Computed values

r2SCAN predicts that Co2B (P6222) has a shear modulus of 101.7 GPa and a Young's modulus of 273 GPa.
r2SCAN+rVV10 predicts that Cr2O3 (R-3c) has a shear modulus of 118 GPa and a Young's modulus of 304 GPa. Measurements on it find a shear modulus of 123.2 GPa (α-Al2O3 type (trigonal), single crystal, 293 K, Hill average, ultrasonic pulse) and a Young's modulus of 314 GPa (experimental value quoted through Pina et al.).
r2SCAN predicts that Sc$_{2}$BC$_{2}$ (I4/mmm) has a shear modulus of 77.7 GPa and a Young's modulus of 198 GPa.
PBE predicts that Tm2YbMg (Fm-3m) has a shear modulus of 23 GPa and a Young's modulus of 57 GPa.
r2SCAN+rVV10 gives ilmenite lithium niobate a shear modulus of 44 GPa and a Young's modulus of 114 GPa. As measured, LiNbO3 (R3c) has a shear modulus of 68 GPa and a Young's modulus of 170 GPa.
r2SCAN+U gives Co3Al3Cr2O12 (R-3) a shear modulus of 146.5 GPa and a Young's modulus of 365 GPa.
PBE gives D03 TbMg$_{3}$ a shear modulus of 26 GPa and a Young's modulus of 63 GPa.
r2SCAN predicts that ReFeSi (Cmcm) has a shear modulus of 157 GPa and a Young's modulus of 398 GPa.
r2SCAN predicts that KNi$_{2}$P (P6$_{3}$/mmc) has a shear modulus of 27 GPa and a Young's modulus of 70 GPa.
r2SCAN+rVV10 gives CuScSiSe$_{4}$ (I$\bar{4}$) a shear modulus of 13 GPa and a Young's modulus of 36 GPa.
r2SCAN gives NbVCN (R3m) a shear modulus of 161.9 GPa and a Young's modulus of 412 GPa.
r2SCAN predicts that K$_{2}$BiAuO$_{4}$ (C2/m) has a shear modulus of 20 GPa and a Young's modulus of 53 GPa.